DFT results

Q: What does GLLB-SC give for ordered RuAsTe$_{0.5}$Se$_{0.5}$ (P-1, #2) (at 4 GPa)?
A: The calculated band gap is 1.21 eV.

Q: What does DFT-PBEsol give for LaAgTiO4 (P4/nmm) (at 9 GPa)?
A: The calculated smallest direct gap is 2.655 eV.

Task: estimate the DFT-PBEsol result for MgIn$_{2}$SnN$_{4}$ (Pmm2, #25).
Answer: volume 14.1 Å³/atom

Task: estimate the DFT-HSE06 result for Fe$_{3}$Au$_{8}$ (C2/m, #12) (no spin) (remark: doubtful: it includes the strain energy of another functional's geometry).
Answer: ΔE relative to the FM-initialized calculation 3184 meV per Fe atom

Q: What does r2SCAN0 give for Lu$_{2}$CN$_{2}$O$_{2}$ (P-3m1, #164)?
A: The calculated band gap is 6.12 eV.

Q: What does TASK give for Ta$_{5}$WSi$_{8}$ (Amm2, #38)?
A: The average DOS within approximately ±0.4 eV of the Fermi level is 0.352 states/eV per atom.

Q: What does DFT-r2SCAN give for TiWCoAl$_{6}$ (P2, #3)?
A: The calculated band gap is 0.00 eV.

Task: estimate the DFT-r2SCAN result for TaFeB (Cmcm, #63) (at 8 GPa).
Answer: lattice parameter a 3.183 Å, b lattice parameter 13.73 Å, c-axis lattice parameter 3.038 Å, density 12.39 g/cm3, ⟨d$_{NN}$⟩ 2.159 Å and mean first-shell distance ⟨R⟩ for the Fe site 2.332 Å

Q: What does HSE06+D3(BJ) give for C3H6N8 (P-1) (at 2 GPa)?
A: The calculated band gap is 5.25 eV.

Q: What does DFT-r2SCAN give for SrLaGa$_{8}$ (C2/m, #12) (+0.5% biaxial strain in the (001) plane)?
A: The volume is 20.8 Å³/atom.

Task: estimate the PET-OMat-S (machine-learned potential) result for AgCo$_{2}$Sn$_{4}$ (R-3m, #166).
Answer: Voigt–Reuss–Hill shear modulus 32.59 GPa, VRH Young's modulus 86.16 GPa, elastic stiffness coefficient c$_{11}$ 122.5 GPa, elastic stiffness coefficient c$_{12}$ 62.55 GPa, elastic stiffness coefficient c$_{13}$ 54.24 GPa and elastic stiffness coefficient c$_{33}$ 138.2 GPa

Task: estimate the DFT-PBEsol result for TaW6Ti (P4/mmm).
Answer: enthalpy of formation -0.09 eV/atom

Q: What does rev-vdW-DF2 give for SeTe (C2/m, #12) (+2% biaxial strain in the (001) plane)?
A: The calculated band gap is 0.00 eV.
Experimentally, unstrained Se0.5Te0.5 (alloy, P3121) has an optical gap of 0.75 eV (approximate, nominal composition, optical absorption).

Task: estimate the MACE-MPA-0 (machine-learned potential) result for ordered BePbS$_{0.5}$Se$_{1.5}$ (P3m1, #156).
Answer: volume 25.5 Å³/atom

Task: estimate the PET-MAD-S 1.6 (machine-learned potential) result for MgSn$_{2}$As$_{2}$ (Cmc2$_{1}$, #36).
Answer: volume 24.9 Å³/atom

Task: estimate the AM05 result for FePd2Ni (P2/m).
Answer: magnetization M 1.10 μB per atom

Q: What does PET-OMat-S+D3(BJ) (machine-learned potential) give for CS$_{2}$ (Pbcn, #60)?
A: The volume is 26.1 Å³/atom.

Task: estimate the DFT (LDA) result for YGe$_{2}$ (I4$_{1}$/amd, #141).
Answer: volume 20.4 Å³/atom

Task: estimate the EAM (force field) result for Fe$_{7}$Ni (Pmmm, #47) (-2.25% biaxial strain in the (001) plane, other dimensions held).
Answer: strain energy per atom 17.98 meV per atom and ⟨σ$_{∥}$⟩ (tension positive) -11.71 GPa

Q: What does r2SCAN+rVV10 give for Ru$_{3}$Al$_{2}$Si (Cmmm, #65) (remark: doubtful: it includes the strain energy of another functional's geometry)?
A: The enthalpy of formation is -0.76 eV/atom.

Q: What does PET-OMat-S (machine-learned potential) give for LaZnGa (C2/m, #12)?
A: The min. optical phonon freq. at Γ (imag. as negative) is 62.91 cm^-1.

Q: What does DFT-PBEsol give for MnCu$_{14}$Al (P4/mmm, #123)?
A: The min. optical phonon freq. at Γ (imag. as negative) is 106.9 cm^-1.

Task: estimate the DFT-r2SCAN result for TaSi7C3Ge5 (R3m).
Answer: enthalpy of formation 0.31 eV/atom

Task: estimate the DFT-PBEsol result for C40 CrSi$_{2}$ (P6$_{2}$22, #180) (-0.5% uniaxial strain along [0001]).
Answer: volume 11.6 Å³/atom
When unstrained CrSi2 (P6422) is measured, the volume is 12.02 Å³/atom (diffraction).

Q: What does optB88-vdW give for HgInTeI (P3m1) (-1.6% biaxial strain in the (0001) plane)?
A: The strain energy per atom is 2.534 meV per atom and the ⟨σ$_{∥}$⟩ (tension positive) is -0.723 GPa.

Q: What does PET-OMat-S (machine-learned potential) give for Hf$_{2}$VGe$_{2}$ (P4/mbm, #127)?
A: The bulk modulus B is 145 GPa.

Q: What does DFT-HSE06 give for coesite (SiO$_{2}$)?
A: The calculated band gap is 7.63 eV.
In the lab, SiO2 (amorphous, fused silica) shows a band gap of 9.0 eV (298 K).

Q: What does DFT-PBEsol give for LN-type ZnTiO$_{3}$?
A: The Voigt–Reuss–Hill shear modulus is 74.17 GPa, the VRH Young's modulus is 197.1 GPa, the elastic stiffness coefficient c$_{11}$ is 328.9 GPa, the elastic stiffness coefficient c$_{12}$ is 169.8 GPa and the elastic stiffness coefficient c$_{13}$ is 124.3 GPa.

Q: What does PET-OMat-S (machine-learned potential) give for Hf2Mn3Co (R-3m)?
A: The bulk modulus B is 168 GPa.

Q: What does DFT-HSE06 give for CaPbTe$_{2}$ (P4/mmm, #123)?
A: The strong optical absorption onset E$_{onset}$ at 10 μm⁻¹ is 1.867 eV, the R at 589 nm is 49.78 %, the refractive index n (λ = 589 nm) is 5.438, the absorption index k at 589 nm is 1.364, the refractive index n (λ = 193 nm) is 1.248 and the absorption index k at 193 nm is 2.061.

Task: estimate the DFT-r2SCAN result for Gd$_{2}$NiZn$_{3}$ (Pmm2, #25).
Answer: average DOS within approximately ±0.2 eV of the Fermi level 0.685 states/eV per atom, spin polarisation of the electronic states near the Fermi level 12.71 % and highest spin magnetic moment among all atomic sites 6.916 μB

Q: What does HSE12 give for CaCd2S3 (C2/m)?
A: The volume is 21.1 Å³/atom.